CoCdO3 (space group C2/c)
functional: LAK
largest atomic spin magnetic moment: 3.241 μ_B

gamma-NaFeO2
functional: PBE+U
largest atomic spin magnetic moment: 4.130 μ_B
lab value: NaFeO2 (β, Pna21): ordered moment 4.2 μB (for Fe, 290 K)

NiV2O6 (space group P-1)
functional: r²SCAN
largest atomic spin magnetic moment: 1.536 μ_B

EuRe2SiC (space group Cmcm)
functional: PBE+U
largest atomic spin magnetic moment: 6.620 μ_B

CaMnSnO4 (space group Imma), under uniaxial strain of +3% in the [100] direction
functional: GGA-PBE
largest atomic spin magnetic moment: 4.435 μ_B
strain energy per atom: 4.703 meV/atom
σ (uniaxial, tension positive): 3.615 GPa

Cs6V2O7 (space group P21/c)
functional: PBE+U
largest atomic spin magnetic moment: 0.950 μ_B

Ba2Ni7F18 (space group P-1)
functional: r²SCAN
largest atomic spin magnetic moment: 1.750 μ_B

PdCrO2 (space group C2/m), under uniaxial strain of +3% in the [010] direction
functional: r²SCAN
largest atomic spin magnetic moment: 2.804 μ_B
lab value: PdCrO2 (R-3m): ordered moment 2.2 μB (for Cr, at 2 K, by neutron diffraction, on a single crystal)

BaSrTbTaO6 (space group F-43m)
functional: GGA-PBE
largest atomic spin magnetic moment: 5.786 μ_B

BiMn2ScO6 (space group R3), (0001) plane strained biaxially by -2.4%
functional: GGA-PBE
largest atomic spin magnetic moment: 4.006 μ_B
strain energy per atom: 12.72 meV/atom
average in-plane stress (tensile positive): -7.062 GPa

Na5VO5 (space group C2/c)
functional: PBE+U
largest atomic spin magnetic moment: 0.000 μ_B

monoclinic MnSb2S4, +1.5% equibiaxial strain in (001), other strain components zero
functional: LDA
largest atomic spin magnetic moment: 4.166 μ_B

LiAgNi2O4 (space group P6_3/mmc)
functional: PBE+U
largest atomic spin magnetic moment: 1.470 μ_B

Mn2SeTe (space group P2/m)
functional: HSE06
largest atomic spin magnetic moment: 4.482 μ_B

ilmenite-type MnNiO3 (space group R-3), (11-20) plane strained biaxially by -0.8%
functional: PBE+U
largest atomic spin magnetic moment: 2.913 μ_B
lab value: unstrained MnNiO3 (R-3): ordered moment 2.2 μB (for Mn, neutron diffraction)

MnPbSTe (space group R3m)
functional: GGA-PBE
remark: not the ground state
largest atomic spin magnetic moment: 4.582 μ_B

MgCoO2 (space group R3m)
functional: GGA-PBE
remark: not the ground state
largest atomic spin magnetic moment: 2.479 μ_B

CoAl2O4 spinel, (001) plane strained biaxially by +2.4%
functional: PBE+U
largest atomic spin magnetic moment: 2.728 μ_B
lab value: unstrained CoAl2O4 (spinel, Fd-3m): ordered moment 1.9 μB (for Co, 3 K, neutron powder diffraction)

LiVF4 (space group I41md), +3.6% biaxial strain in the (100) plane, other dimensions held
functional: GGA-PBEsol
largest atomic spin magnetic moment: 1.503 μ_B
strain energy per atom: 12.05 meV/atom
average in-plane stress (tensile positive): 4.590 GPa

HfVO4 (space group Cmmm), (001) plane strained biaxially by +3%
functional: r²SCAN
largest atomic spin magnetic moment: 1.034 μ_B

Mn7Fe4CuO16 (space group C222)
functional: r²SCAN
largest atomic spin magnetic moment: 4.370 μ_B

FeCo3Si2O8 (space group Imma)
functional: r²SCAN
largest atomic spin magnetic moment: 3.670 μ_B

CrI3, ultrathin sheet
functional: GGA-PBE
largest atomic spin magnetic moment: 3.009 μ_B

GdIr4Sn12 (space group Im-3)
functional: PBE+U
largest atomic spin magnetic moment: 6.950 μ_B